At the MACE-MPA-0+D3(BJ) (machine-learned potential) level, Au2Ca3Mg2P4 (space group #164) shows a mean atomic volume of 20 Å³ per atom.
According to HSE12, Al6CoNi2Ru (space group #156) has a calculated band gap Eg of 0.0 eV.
According to MACE-MPA-0 (machine-learned potential), In4IrSc5 (space group #123) (ε_biax = +1% in the (001) plane, all other strains zero) has a strain energy Es of 1.910 meV per atom and a mean biaxial stress (tension positive) of 1.381 GPa.
At the r2SCAN-L level, As2PdU (space group #129) shows a density of states N(E) averaged over approximately EF ± 0.2 eV of 0.811 states/eV per atom, a spin polarization around the Fermi energy of 61.86 % and a highest spin moment of any atom of 1.718 μ_B. When As2PdU (P4/nmm) is measured, the ordered moment is 1.69 μB (for U, 8.7 K, neutron diffraction).